Rb6Ta5V5O28 [Cm] was studied in DFT (r2SCAN), where its formation energy equals -2.75 eV atom⁻¹.
TbBiTe [P4/nmm, #129] was studied in r²SCAN+rVV10, where its formation energy equals -1.22 eV atom⁻¹.
Within DFT (r2SCAN), Hf<sub>22</sub>N<sub>23</sub> [P-3m1, #164] is found to have a formation energy of -1.73 eV atom⁻¹.
Within DFT (r2SCAN), SrCaSn<sub>6</sub> [R-3m, #166] is found to have a formation energy of -0.36 eV atom⁻¹.
Within DFT (r2SCAN), B10O9N4 [P-62m] is found to have a formation energy of -2.12 eV atom⁻¹.
Within r²SCAN+rVV10, Cs<sub>4</sub>Zr<sub>5</sub>O<sub>12</sub> [P-3m1, #164] is found to have a formation energy of -3.15 eV atom⁻¹.
Within HSE06+D3, Sc2GaAlO6 [R3m] is found to have a formation energy of -3.18 eV atom⁻¹.
Al<sub>2</sub>SbAs [I-42d, #122] was studied in HSE06+D3, where its formation energy equals -0.35 eV atom⁻¹.
VCo<sub>2</sub>Zn [Fm-3m, #225] was studied in DFT (r2SCAN), where its formation energy equals -0.15 eV atom⁻¹.
PbTi(BO<sub>3</sub>)<sub>2</sub> [R-3, #148] was studied in HSEsol, where its formation energy equals -2.52 eV atom⁻¹.
Within r²SCANh, TlTaF6 [R-3] is found to have a formation energy of -3.24 eV atom⁻¹.
rock-salt TaC [Fm-3m, #225] was studied in DFT-PBEsol, where its formation energy equals -0.68 eV atom⁻¹. In experiments on it, the formation enthalpy is -144.1 kJ/mol (compiled thermochemical value).
PdAu<sub>19</sub>Tl<sub>9</sub>PbAs<sub>4</sub>P<sub>16</sub> [Pm, #6] was studied in DFT (r2SCAN), where its formation energy equals -0.17 eV atom⁻¹.
Within DFT (r2SCAN), Co31Pt9Cu6Ge2 [Cm] is found to have a formation energy of -0.07 eV atom⁻¹.
Within DFT (r2SCAN), B7AsO12 [P21/c] is found to have a formation energy of -2.35 eV atom⁻¹.
YbGaAlSe2S2 [P4] was studied in DFT (r2SCAN), where its formation energy equals -1.30 eV atom⁻¹.